Simulation summary

ScOs3B4 (Cmcm) (axes a < c < b) was studied in DFT-r2SCAN, where its cell parameter a equals 2.947 Å, its b equals 11.801 Å and its c equals 9.816 Å. When it is measured, a = 2.95, b = 11.797, c = 9.819 Å (diffraction, on the paper's own axes).

Within DFT-r2SCAN, a substitutional arsenic impurity at the oxygen site (As_O) in beta-Ga2O3 (Wyckoff position 4i, 3-fold coordinated by Ga, average bond length 1.87 Å) is found to have a r_min(As–O), charge state q = +5 of 1.79 Å, a distance of the As atom from the lattice site, charge +5 of 1.46 Å, a r_min(As–O), charge state q = +1 of 1.97 Å, a distance of the As atom from the lattice site, charge +1 of 0.39 Å, a r_min(As–Ga), charge state q = 0 of 2.22 Å and a distance of the As atom from the lattice site, charge 0 of 0.22 Å.

an isolated W adatom on W(110) with 0.25 ML of Ta substituted into the surface layer was studied in transition-state theory on RPBE with r2SCAN+rVV10's prefactor (remark: not checked against measurements; the added element's arrangement is assumed), where its k_hop per path along the easiest direction (T = 25 °C) equals 2.7e-14 s⁻¹, its k_hop per path along the easiest direction (T = 100 °C) equals 4.3e-09 s⁻¹, its k_hop per path along the easiest direction (T = 250 °C) equals 0.0037 s⁻¹ and its k_hop per path along the easiest direction (T = 400 °C) equals 7.2 s⁻¹.

Within RPBE//r2SCAN+rVV10, H-covered Ge(100) at 9.4 H atoms/nm², starting from the clean p(2×2) buckled-dimer surface (surface unit cell of 1.28 nm²) (remark: a rebuilt layer, which a real surface needn't reach; r2SCAN+rVV10 missed its lab check on level shifts) is found to have a modification-induced vacuum level shift, measured against the potential deep inside the slab of -0.07 eV.

Within DFT-r2SCAN, wurtzite Zn0.67Mg0.33O with uncompensated vacancies on 6.25% of the O sites (stress-free, one quasi-random Zn32Mg16O45 cell) (remark: not checked against measurements) is found to have a longitudinal acoustic velocity along c (open circuit) of 6.39 km/s.

gaseous RuCl2(OH)⁺ (triplet, cation of: dichloro(hydroxo)ruthenium) was studied in B2GP-PLYP-D3(BJ)//ωB97X-D3(BJ), where its electronic energy of the S = 2 state relative to the S = 1 state equals 0.35 eV.

a free-standing (11-20) film of 5 cation layers cut from wurtzite (P63mc) AlN (bare) was studied in r2SCAN+rVV10 (remark: not checked against measurements), where its surface energy σ (mean of both faces) equals 2.74 J/m^2, its excess energy over wurtzite bulk (P63mc) equals 914.1 meV per cation and its magnitude of the vacuum-level step across the film equals 0.00 eV.

Bis(cyclopentadienyl)dimethylhafnium adsorbed on a full inhibitor layer of (dimethylamino)trimethylsilane (bound by SiMe3(NMe2) + H* → SiC3H9* + C2H7N; 2.8 per nm²), less one molecule per cell, on amorphous SiO2 film surface with an areal OH density of 4.1/nm² (1.45 nm² surface unit cell) was studied in transition-state theory on ωB97M-V//r2SCAN+rVV10 (remark: not checked against measurements; one patch of a glass that a learned potential made; the slab has a lower form; with estimated vibrations), where its activation energy for molecular desorption from the Arrhenius equation at 250 °C equals 0.77 eV, its log10 of the rate coefficient for molecular desorption in s⁻¹ at 150 °C equals 8.6, its log10 of the rate coefficient for molecular desorption in s⁻¹ at 250 °C equals 10.3 and its log10 of the rate coefficient for molecular desorption in s⁻¹ at 350 °C equals 11.5.

Within rev-vdW-DF2//r2SCAN+rVV10, RuO4 adsorbed on a full inhibitor layer of pivalic acid (bound by tBuCOOH → C5H9O2* + ½ H2; 3.9 per nm²) on bare (100) face of TiN (1.78 nm² surface unit cell) (remark: not checked against measurements; its electronic state is in doubt; the adsorbed precursor is ionized, so this holds only at about one per cell; the reference layer relaxed to a lower form) is found to have a molecular ΔE_ads (negative for binding) of -0.89 eV.

an interstitial O2 molecule in amorphous In-Ga-Zn oxide (In:Ga:Zn = 3:1:1) (cavity-adjacent position occupied in the 0 charge state by spin-triplet O2, both O atoms uncoordinated by metal) was studied in DFT-r2SCAN (remark: a learned potential made the glass; not checked against measurements, and a related check on crystals missed; one site in one model), where its effective electron–electron correlation energy U equals 0.46 eV.

The band of the symmetric B-H stretch of BH2 bonded to two Ge (one mode per cell) at the reacting site after the step BH3(g) → BH2* + H* (at the two atoms of one dimer (bare Ge and bare Ge)) on adsorbate-free Si(001)-(2x1) (2.4 nm² supercell) was studied in rev-vdW-DF2 (remark: not checked against measurements; the product may have lower forms), where its IR intensity per cell with the field normal to the surface equals 16 km/mol.

Me-amd* + SiH* formation from SiHN(C(CH3)(NCH3))(CH3)* on (100)-oriented, Co/Si-terminated CoSi (Me-amd: N,N'-dimethylacetamidinate) was studied in r2SCAN+rVV10//rev-vdW-DF2 (remark: the same calculation in rev-vdW-DF2 missed its lab check; the slab's lower magnetic state isn't used), where its reaction barrier measured from the adsorbed reactant equals 0.09 eV.

The antiphase boundary with (110) as its boundary plane in cubic BN (F-43m) (laterally displaced from the ideal geometry, in-plane biaxial strain ε = −2%, periodic faults 30 Å apart) was studied in DFT-r2SCAN (remark: not checked against measurements), where its computed BGN equals 1.172 eV, its VBM shift relative to the perfect crystal equals 1.135 eV and its ΔEc relative to the perfect crystal (positive = higher in energy) equals -0.037 eV.

Within r2SCAN+rVV10, a (001)-oriented TiO2/SiO2 superlattice in the rutile structure (layers alternately 3 and 1 cation planes thick, stress-free, space group Amm2, a ≤ b in the ideal rutile setting) (remark: not checked against measurements) is found to have an a-axis lattice constant of 4.478 Å, a b of 4.478 Å, a c of 2.896 Å, a volume per f.u. of 29.04 Å³ and a maximum deviation of the cell angles from 90° of 0.2 deg.

Within rev-vdW-DF2, solid Ga(C9H11F6N2O)(Me)2 (C9H11F6N2O has SMILES CN(C)CCN=C(C=C([O-])C(F)(F)F)C(F)(F)F) (hypothetical molecular crystal built by substitution in the In analogue's structure, P21/c, 4 f.u. in the primitive cell, crystallographic disorder replaced by an ordered arrangement) is found to have a minimum intermolecular Ga–C distance of 3.90 Å.

The reaction [C6H4N3]* + Mo(CO)6 → [C6H4N3]Mo(CO)5* + CO at a full inhibitor layer of benzotriazole (bound by benzotriazole + OH* → C6H4N3* + H2O; 3.6 per nm²), less one molecule per cell, on amorphous Al2O3 film surface with an areal OH density of 7.2/nm² (1.11 nm² surface unit cell) was studied in rev-vdW-DF2//r2SCAN+rVV10 (remark: not checked against measurements; an unconfirmed saddle; one patch of a glass that a learned potential made; the slab has a lower form), where its ETS relative to the separated reactants equals 0.88 eV and its activation barrier relative to the adsorbed state equals 1.52 eV.

Within ωB97X-D3(BJ), the gas-phase reaction Ru(chd)(CO)2 + Si(NH2)(OSiH3)3 → RuH(NHSi(OSiH3)3)(chd)(CO)2 (second reactant: a molecular model of an amino group on oxide; surface modeled: silicon oxynitride; chd: 1,3-cyclohexadiene) is found to have a Hirshfeld partial charge on the Ru atom of the first reactant of 0.30 e, a H–N bond length (reacting bond, second reactant) of 1.01 Å and a Mayer bond order of the second reactant's reacting hydrogen–nitrogen bond of 0.93.

Within PBEsol (partly with r2SCAN force constants) + T-matrix and Boltzmann transport, Pd on Ge's site in zinc-blende GeSi (F-43m) (ordered model, neutral, 1e20 defects/cm³) (remark: the same calculation in r2SCAN missed its lab check; rough, as its electronic state depends on the k-points; the real, disordered material conducts heat much less well; the force constants are rough) is found to have an average phonon-defect scattering rate at 0.5 THz due to the mass difference only of 0.0027 ns⁻¹, an average phonon-defect scattering rate at 1 THz due to the mass difference only of 0.050 ns⁻¹, an average phonon-defect scattering rate at 1.5 THz due to the mass difference only of 0.37 ns⁻¹, an average phonon-defect scattering rate at 2 THz due to the mass difference only of 3.1 ns⁻¹, an average phonon-defect scattering rate at 3 THz due to the mass difference only of 15 ns⁻¹ and an average phonon-defect scattering rate at 4 THz due to the mass difference only of 11 ns⁻¹.

The reaction [C4H9S]* + Hf(NEtMe)4 → NEtMe* + [C4H9S]Hf(NEtMe)3 (Hf(NEtMe)4 = tetrakis(ethylmethylamido)hafnium) at a full inhibitor layer of butanethiol (bound by BuSH → C4H9S* + ½ H2; 5.7 per nm²), less one molecule per cell, on bare Ru(0001) (1.57 nm² cell, gas at 10 Pa) was studied in transition-state theory on rev-vdW-DF2//r2SCAN+rVV10 (remark: not checked against measurements; from a constrained structure, not a true saddle; with estimated vibrations), where its log10[k(250 °C)/s⁻¹] for the adsorbed precursor state reacting equals -48.7.

Within rev-vdW-DF2, the dissociation of SiI4* into SiI3* and I* on the Si-terminated TiSi(210) surface (lattice parameters b < c < a) (remark: it probably has a faster way to split) is found to have a breaking I-Si bond distance at the TS of 3.56 Å, a ν_imag of the transition state (magnitude, slab frozen) of 32 1/cm, a net Bader charge of the adsorbate at the transition state of -1.26 e and a ΔZPE‡ (forward) of 0.00 eV.

Within r2SCAN-D4//ωB97X-D3(BJ), gaseous CF2BrCF2Br (name: 1,2-dibromotetrafluoroethane) (remark: this method's mean absolute error is over its lab check's limit) is found to have a vertical ionization potential of 10.61 eV.

Within r2SCAN+rVV10, Be-doped rock-salt MgO (4 Be replacing Mg in 16 formula units) ((111) film in coherent epitaxy on TiN, one quasi-random atomic arrangement of symmetry P1) (remark: not checked against measurements; for one orientation of the dopants) is found to have an effective CN of Mg atoms of 5.7, a max. Mg displacement from ideal site of 0.27 Å and a max. O displacement from ideal site of 0.30 Å.

The band of the N-H stretch of hydrogen-bonded NH2 bonded to two Si (the higher in wavenumber of 2 such; one mode per cell) at the reacting site before the step N-MoCl4* + NH3 → N-MoCl3(NH2)* + HCl (earlier: MoCl5 binds at N-H and loses Cl as HCl; one surface proton had also moved) on β-Si3N4(0001) with 6.0 NH2 and 6.0 NH per nm² (1.5 nm² cell) was studied in r2SCAN+rVV10 (remark: not checked against measurements), where its IR intensity per cell with the field normal to the surface equals 93 km/mol.

Within HSE06-D3(BJ)//r2SCAN+rVV10, the reaction Hf* + Hacac(g) → Hf(acac)* + H* (on O) at a top Hf atom (originally bonded to 5 O) on bare amorphous HfO2 surface (surface unit cell of 1.19 nm²) (remark: not checked against measurements; one patch of a glass that a learned potential made) is found to have a reaction energy of ligand uptake of -3.22 eV.

La,Si-codoped polar orthorhombic (Pca2_1) Hf0.5Zr0.5O2 with La on 12.5% and Si on 6.25% of the cation sites and compensating vacancies on 3.12% of the O sites (fully relaxed Hf13Zr13La4Si2O62 supercell, one special quasi-random structure) was studied in DFT-PBEsol (remark: not checked against measurements), where its ⟨ε∞⟩ equals 5.05.

The reaction [C2H3O2]* + HfCl4 → Cl* + [C2H3O2]HfCl3* at a full inhibitor layer of acetic acid (bound by AcOH → C2H3O2* + ½ H2; 6.7 per nm²) on bare copper(111) (1.48 nm² surface unit cell) was studied in r2SCAN+rVV10 (remark: not checked against measurements), where its ETS relative to the separated reactants equals -0.56 eV, its activation barrier relative to the adsorbed state equals 0.49 eV and its reaction energy from the separated reactants to the adsorbed products equals -1.38 eV.

Within HSE06 on r2SCAN geometries, a Zn atom (bonded to 5 O; 2.59 Å from the defect) at interstitial H (charge +1; as a hydroxyl; nearest metals Zn at 2.4 Å, In at 2.6 Å, Zn at 2.6 Å, Ga at 2.7 Å and In at 2.8 Å) in amorphous In-Ga-Zn oxide (In:Ga:Zn = 2:1:1) (remark: such values missed their lab check; a learned potential made the glass; includes a lasting rearrangement of the glass) is found to have a ⁶⁷Zn C_Q of 7.8 MHz.

Within r2SCAN+rVV10, 4H-SiC(0001), with one H on each top Si atom, after adsorbing 1.0 HCl per nm² (surface unit cell of 0.98 nm²) (remark: a rebuilt layer, which a real surface needn't reach; on the hexagonally stacked one of this polytype's two terraces) is found to have a ⟨q_Bader⟩, added Cl, CN_Si = 1 of -0.78 e and a mean bonded Cl-Si interatomic distance, added Cl attached to 1 Si of 2.081 Å.

Within HSE06 on r2SCAN geometries, a Ga atom (neighbours O at 1.83, 1.83, 1.86 and 1.93 Å; nearest metal In at 2.95 Å; 4.88 Å from the defect) at an O vacancy (charge +1; the missing O was bonded to 1 In, 1 Ga and 1 Zn; nearest metals In at 2.2 Å, Ga at 2.5 Å, Zn at 2.6 Å, Zn at 2.7 Å and In at 3.4 Å) in amorphous In-Ga-Zn oxide (In:Ga:Zn = 3:2:1) (remark: a learned potential made the glass; it may ionize in a larger cell; this form is never the stable one in HSE06) is found to have a s-projected atomic spin population (PAW sphere) of 0.008 electrons, a np↑ − np↓ within the atomic PAW sphere of 0.003 electrons and a d spin density integrated over the atom's PAW sphere of 0.001 electrons.

Within LAK on r2SCAN geometries, an O atom (bonded to 1 In and 2 Ga; 3.50 Å from the defect) at an O vacancy holding one H (charge +1; as H on metal; the missing O was bonded to 1 Ga and 3 Zn; nearest metals Zn at 1.7 Å, Zn at 1.9 Å, Zn at 2.1 Å, Ga at 2.7 Å and In at 3.5 Å) in amorphous oxide with a metal composition of In:Ga:Zn = 1:2:1 (remark: such values missed their lab check; a learned potential made the glass) is found to have a nuclear quadrupole coupling constant C_Q of ¹⁷O of 5.77 MHz.

CH3F adsorbed on Si-terminated C54-TiSi2(111) was studied in detailed balance with unit sticking on optB88-vdW//rev-vdW-DF2 (remark: the same calculation in rev-vdW-DF2 missed its lab check on binding energies), where its log10 of the desorption rate constant in s⁻¹ at 200 °C equals 11.9, its log10 of the desorption rate constant in s⁻¹ at 300 °C equals 12.1 and its log10 of the desorption rate constant in s⁻¹ at 400 °C equals 12.2.

a supported Ta_3 cluster on a single layer of MoS2 (most stable structure located, not reacted with the substrate) was studied in DFT-PBEsol (remark: the same calculation in r2SCAN+rVV10 missed its lab check; a much lower form may have been missed; rests on an intact structure that is metastable against reacting with the surface), where its detachment energy of one atom to an isolated adatom equals 4.84 eV.